Simulation summary

Br2 Co1 (space group Pnma); HSE06; mean AM spin splitting at the HSE06 level 0.024 eV
Ir1 O3 Sr1 (space group Cmcm); r2SCAN; formation energy per atom -1.85 eV atom⁻¹
Ag2ZnSiO4 (space group Pc); r2SCAN; volume 13.0 Å³/atom; vs measured: volume 12.98 Å³/atom (diffraction)
TlBiTe2 (space group R-3m); r2SCAN; volume 35.9 Å³/atom
Co2 Cu3 Y1 (space group P6/mmm); r2SCAN (remark: the magnetic order is undecided); max. atomic moment 1.67 μB; magnetisation μ_0M 0.37 T; absolute value of the spin polarization at E_F 19 %; E(lowest non-FM order) − E(FM) 0.0 meV per magnetic atom
As1 Co1 Ga1 O3 Sr2 (space group P4/nmm); r2SCAN (remark: the magnetic order is undecided); max. atomic moment 0.97 μB; magnetisation μ_0M 0.00 T; absolute value of the spin polarization at E_F 0.00 %; E(lowest non-FM order) − E(FM) -2.7 meV per magnetic atom
PbMgO3 (space group R3c); r2SCAN; volume 12.1 Å³/atom
Fe2 Pd1 S4 (space group P2₁/c); HSE06+D3; net magnetization 0.00 μB per atom
Se5 Ti2 (space group R3̄m); r2SCAN+rVV10; formation energy per atom -0.89 eV atom⁻¹
Ir1 Ni3 O6 (space group R3); r2SCAN; shear modulus of elasticity 86 GPa; E 225 GPa
B4 C1 N4 (space group P3m1); r2SCAN+rVV10; volume 5.8 Å³/atom
Hf1 N8 Sr1 Y6 (space group Fm3̄m); r2SCAN; net magnetization 0.00 μB per atom
Ag1 Ni4 Pd4 (space group I4/mmm); r2SCAN; formation energy per atom 0.01 eV atom⁻¹
Ta3 W1 Zr2 (space group R3̄m); r2SCAN; net magnetization 0.00 μB per atom
Ba2 Cu1 In1 S4 (space group Pna2₁); r2SCAN; volumetric mass density 4.67 g/cc; formation energy with respect to competing phases 18 meV/atom; cohesive energy per atom 4.31 eV atom⁻¹
Fe1 S1 (space group P321); r2SCAN; volume 15.0 Å³/atom; vs measured: Fe1 S1 (P-62c): volume 15.10 Å³/atom (diffraction)
Ba1 O9 S3 (space group Imm2); HSE06; formation energy per atom -1.68 eV atom⁻¹
PON (space group I212121); r2SCAN; volumetric mass density 2.71 g/cc; formation energy with respect to competing phases -56 meV/atom; cohesive energy per atom 4.96 eV atom⁻¹
As1 Ca2 Fe4 Si3 (space group Amm2); r2SCAN; volume 16.3 Å³/atom
Au1 Rb1 (space group P4̄3n); HSE06; theoretical minimum direct energy gap 1.55 eV; theoretical energy gap including spin-orbit interaction 1.48 eV
Mo3Mn (space group Pm-3n), (221) surface; r2SCAN; surface formation energy 3.01 J/m^2
Cr1 Mn1 (space group Pm3̄m); r2SCAN; max. atomic moment 3.72 μB; magnetisation μ_0M 0.30 T; absolute value of the spin polarization at E_F 2 %
Mn1 O4 Ta1 (space group I4₁md); r2SCAN+U; volumetric mass density 7.39 g/cc; formation energy with respect to competing phases 11 meV/atom
Cu1 Ni4 Ta1 Zn4 (space group R3̄m); r2SCAN; volume 12.3 Å³/atom
O1 S3 Sn2 (space group P2/m); r2SCAN+rVV10; volumetric mass density 4.78 g/cc; formation energy with respect to competing phases 56 meV/atom; cohesive energy per atom 3.99 eV atom⁻¹
NiPd (space group P4/mmm); PBEsol+DMFT at 600 K with a fixed double counting; share of the density of states projected onto magnetic ions at the poorer gap edge in dynamical mean-field theory (0 if there is no gap or a wide band sets it) 0.00 %
B1 F1 Mg1 O2 (space group Cmc2₁); HSE06; theoretical electronic band gap 6.65 eV
Co1 Cu1 Fe1 N4 Ni1 Sr2 (space group P4mm); r2SCAN (remark: the magnetic order is undecided); max. atomic moment 3.12 μB; magnetisation μ_0M 0.01 T; absolute value of the spin polarization at E_F 10 %; E(lowest non-FM order) − E(FM) -5 meV per magnetic atom
Ba5C2F2 (space group I4/mmm); r2SCAN (remark: the magnetic order is undecided); max. atomic moment 0.09 μB; magnetisation μ_0M 0.08 T; absolute value of the spin polarization at E_F 18 %
H3 Pr1(100) surface (space group C2/m); PBEsol; surface formation energy 0.87 J/m^2
As1 Au1 Mg1 (space group Pnma); r2SCAN; bulk modulus B_0 84 GPa
Fe2 Ga1 In3 O9 (space group Cmcm); r2SCAN+U; formation energy per atom -1.89 eV atom⁻¹